Simulation summary

RuAg(11-20) slab (space group No. 166), 8.1 Å thick film; DFT-LDA; theoretical VBM–CBM gap: 0.00 eV
Al2MgO4 (space group No. 141), As-on-O substitution, 1 out of 16; DFT (PBEsol); substitutional energy: 9.49 eV
CuRh2Si (space group No. 225), Ni-on-Cu substitution, 1 out of 8; PET-OMat-S (machine-learned potential); substitutional energy: 0.27 eV
Al3NiTi2(10-10) slab (space group No. 194), 4.4 Å thick film; DFT-LDA (remark: doubtful: it includes the strain energy of another functional's geometry); surface energy σ: 2.00 J/m^2
Zr3HfN4 (space group No. 187), neutral N vacancy (next to 6 Zr), relative to the pure elements, supercell of 32 atoms; rev-vdW-DF2 (remark: doubtful: it includes the strain energy of another functional's geometry); energy of formation: 3.80 eV
ScNi2P2 (space group I4/mmm), (100) surface, 5.6 Å film; r²SCAN+rVV10; surface energy σ: 1.91 J/m^2
CsGaP (space group Immm), (100) surface, 7.7 Å film; HSE06 hybrid DFT; theoretical E_g^dir: 1.264 eV
K3NiO2 (space group P41212); r²SCANh; theoretical largest spacing between adjacent energy levels near the Fermi level: 2.210 eV; theoretical occupied-unoccupied gap: 2.210 eV; maximum site-projected spin moment: 0.914 Bohr magnetons
Zn2AgSr3Ba3 (space group No. 157), In-on-Zn substitution, 1 out of 6; DFT (PBEsol); substitutional energy: -0.71 eV
CeSi2(110) slab (space group No. 141), 8.6 Å thick film; DFT (PBEsol) (remark: doubtful: the average over energy may be far from the value at the Fermi level itself, and can even change the other way); DOS near E_F (about ±0.2 eV): 2.099 states/eV per atom
Ca2NiN2 (space group I4/mmm); r2SCAN meta-GGA; cell parameter a: 3.558 angstrom; c-axis lattice parameter: 12.07 angstrom; vs expt.: a = 3.572, c = 12.194 Å (powder XRD)
Ni4V3Si4 (space group No. 71), neutral vanadium vacancy (6-fold site), relative to the pure elements, supercell of 33 atoms; SCAN+rVV10 (remark: doubtful: it includes the strain energy of another functional's geometry); energy of formation: 1.16 eV
Ga9Cu2Y3 (space group No. 12), neutral Cu vacancy, relative to the pure elements, supercell of 28 atoms; MACE-MPA-0 (machine-learned potential); energy of formation: 0.56 eV
Ru2YCP (space group No. 63); r²SCAN+SOC; DOS near E_F (about ±0.4 eV): 0.348 states/eV per atom
Pt2IrRuLa8 (space group No. 10); optB88-vdW; DOS near E_F (about ±0.4 eV): 1.016 states/eV per atom
MoNb6TaC4 (space group No. 156), neutral Nb antisite on the Mo site, 48-atom supercell; r2SCAN meta-GGA; average outward relaxation of the first-neighbor shell around the defect: 0.021 angstrom; maximum host-atom displacement: 0.028 angstrom
HgAg2SiSe4(100) slab (space group No. 121), 8.8 Å thick film; WC; EA: 5.03 eV
LaCaBa (space group No. 129), neutral Ca antisite on the La site, 24-atom supercell; MS1; DOS near E_F (about ±0.4 eV): 1.451 states/eV per atom
AlGaSb2O8 (space group P2); DFT (PBEsol); effective mass of electrons: 0.25 m_e
InPt3La2Si4 (space group No. 115), neutral La vacancy, 30-atom supercell; r2SCAN meta-GGA; DOS near E_F (about ±0.4 eV): 0.332 states/eV per atom
Al2MgB6, (10-10) film, thickness ≈ 14 Å, indexed as {11-20} in the underlying hexagonal cell; DFT (PBEsol); cell parameter a: 3.283 angstrom; unit cell dimension b: 5.241 angstrom; avg. NN distance r_NN: 1.936 angstrom; z_max − z_min of the atomic positions: 12.32 angstrom
ThCs2Br6 (space group No. 225); DFT (PBEsol); ΔH_f: -1.98 eV per atom
In3Au2Pd3 (space group No. 193), Pt-on-Au substitution, 1 out of 8; GAM (remark: doubtful: this method may have relaxed the cell to another structure than the given one); substitutional energy: -1.08 eV
GaS2 (space group P-1), sheet, 2 layers; HISS; theoretical E_g^dir: 2.694 eV; directionally averaged hole effective mass (harmonic mean): 2.814 m_e